Simulation summary

## Ta5W5Mo2 in C2/m
r2SCAN results
room-temperature resistivity: 8.2 uOhm cm

## Pt2RhGe in Fmmm
r2SCAN results
atomic volume: 14.8 Å³ per atom

## chrysoberyl (BeAl₂O₄)
r2SCANh results
atomic volume: 8.1 Å³ per atom
measured: volume = 8.14 Å³/atom (diffraction)

## Bi₂GeS₄ in R3m
HSE06 results
calculated bandgap energy: 0.58 eV

## alpha-AgSbS₂ in C2/c
r2SCAN+rVV10 results
formation energy: -0.26 eV per atom
measured: AgSbS2 (phase not stated): formation enthalpy = -103 kJ/mol (298 K, EMF)

## La₂Sc₂O in P4/mmm
r2SCAN results
modulus of rigidity (G): 45 GPa
elastic modulus: 109 GPa

## HfSiO₄ in I4₁/amd
r2SCAN results
orientationally averaged coefficient of linear thermal expansion αL at room temperature from fully quasiharmonic r²SCAN calculations: 2.8 10⁻⁶/K
percentage of the positive CTE contribution offset by negative-Grüneisen modes at room temperature (r2SCAN): 15 %
measured: linear thermal expansion coefficient = 3.6 10⁻⁶/K (298 to 1573 K, XRD)

## Mg3Mo2O7 in Cc
r2SCAN+U results
formation energy: -2.46 eV per atom

## BiCo₂O₆ in P-31m
HSE06 results
atomic volume: 10.0 Å³ per atom

## CuTaO₃ in C2/m, temperature: 300, bands: hse06, carriers: electrons, doping: 19
strained cells' levels (r2SCAN, without spin-orbit coupling) results
CBM deformation potential E_def: 2.0 eV

## Ba₃NF₃ in P2₁/m
r2SCAN results
crystal density: 5.02 g/cc
decomposition energy (negative if stable): 41 meV per atom
cohesion energy: 4.79 eV per atom

## Tb₂OCl₃ in C2/m, (10-1) surface
r2SCAN+rVV10 results
surface energy γ: 0.31 J m⁻²

## PtAu₂Sn₄ in C2/m, (40-1) surface
r2SCAN+rVV10 results
surface energy γ: 0.98 J m⁻²

## Tl₂CeCu₂S₄ in C2/m, wavelength: 850, thickness: 1500, diameter: 30, bias: 3, gap: HSE06, bands: hse06
a photodiode's simulation (drift-diffusion, with HSE06's gap and carriers and r2SCAN's spectrum) results
remark: for evenly absorbed light, since the calculation absorbs none
photodiode cut-off frequency: 0.0411 GHz
photodiode saturation current density: 17.5 A/cm²

## CaCu₂O₄ in I4₁/a
HSE06 results
BTE-calculated a-axis lattice thermal conductivity κL at room temperature at the HSE06 level: 12.80 W/m·K
bb component of the lattice thermal conductivity tensor at room temperature (BTE with HSE06 force constants): 12.80 W/m·K
component of the lattice thermal conductivity tensor along c at room temperature (DFT-HSE06, BTE): 18.65 W/m·K
phonon mean free path at 50% cumulative lattice thermal conductivity at room temperature (BTE, HSE06): 54.1 nm
orientation-averaged phonon thermal conductivity at room temperature excluding phonon-isotope scattering (BTE with the HSE06 hybrid functional): 14.92 W/m·K
fraction of the scattering of heat-carrying phonons arising from four-phonon (4ph) processes in an HSE06 Boltzmann transport calculation at room temperature: 4.0 %

## Sr₃Ni₇N₄ in Immm
r2SCAN results
crystal density: 5.50 g/cc
decomposition energy (negative if stable): 38 meV per atom
cohesion energy: 4.46 eV per atom
total density of states (TDOS) at EF: 0.35 per eV per atom

## Th3Te4 in Cmmm
r2SCAN results
formation energy: -1.33 eV per atom

## MgZnGa₂ in P4/mmm
r2SCAN with the coupling to phonons results
r2SCAN Sommerfeld coefficient: 4.91 mJ/(mol K²)

## CoPtSn4 in P4/mmm
Meep, on r2SCAN results
photomask dense-line image contrast: 92.1 %
mask-induced best-focus difference between two pitches: 12.2 nm

## schafarzikite-type NiSb₂O₄
Boltzmann equation in r2SCAN+U results
remark: without scattering by spins
κL,max/κL,min at room temperature from the r²SCAN+U phonon BTE: 1.43
smallest principal value of the lattice thermal conductivity tensor at room temperature from the Boltzmann transport equation with r²SCAN+U: 2.87 W/m·K
mean phonon thermal conductivity κph at room temperature calculated using r2SCAN with a Hubbard U correction: 3.30 W/m·K

## Cu₂ZnSiTeSe₃ in P1, (101) surface
r2SCAN results
surface energy γ: 0.41 J m⁻²

## Ga₂Te₃ in Cc, (13-3) surface
r2SCAN results
surface energy γ: 0.36 J m⁻²

## La₂GaTe in Cmcm
r2SCAN+rVV10 results
bulk modulus: 57 GPa

## Li2Mg2Si5O13 in P-1
Boltzmann equation in r2SCAN results
relative coherence contribution to the lattice thermal conductivity at room temperature (BTE, r2SCAN): 28.00 %
highest-to-lowest directional ratio of lattice thermal conductivity κl at room temperature obtained by solving the BTE with r2SCAN force constants: 1.36
lowest directional κL at room temperature (r2SCAN, phonon BTE): 2.50 W/m·K
r2SCAN Boltzmann-equation mean phonon linewidth relative to frequency at room temperature: 2.40 %
κl,avg at room temperature (r²SCAN): 3.01 W/m·K

## Ti₃ZnO in P4/mbm
PBEsol results
phonon-limited electrical resistivity at room temperature in the lowest-resistivity direction: 73.56 uOhm cm
ratio of the resistivity along the least conductive direction to that along the most conductive: 1.86
ρph(77 K) from Ziman's resistivity formula: 14.08 uOhm cm
temperature coefficient of the phonon-limited resistivity at room temperature: 0.383 % per K
τ_Drude(300 K): 10.3 fs
plasma frequency (PBEsol): 2.12 eV

## Ba₂BiNbO₆ in R-3
r2SCAN+rVV10 results
formation energy: -2.76 eV per atom

## Ruddlesden-Popper SrSm₂Al₂O₇
HSE06 results
remark: 4f levels left out
calculated bandgap energy: 5.06 eV

## PbZrO₄ in P2/c, (111) surface
r2SCAN results
surface energy γ: 1.06 J m⁻²

## pyrite-type GeN₂ in Pa-3
r2SCAN results
magnetic moment per atom: 0.00 Bohr magnetons per atom

## CuGaSeS in Cc, temperature: 300, bands: hse06, carriers: electrons, doping: 19
perturbation theory (r2SCAN) results
clamped-ion permittivity ε∞ used for AMSET transport calculations: 8.4

## BaY2NiO5 in Immm
r2SCAN results
first peak position above the first inflection point: 4.5 eV

## CuZn2AlS4 in I-42m
r2SCAN results
modulus of rigidity (G): 37 GPa
elastic modulus: 96 GPa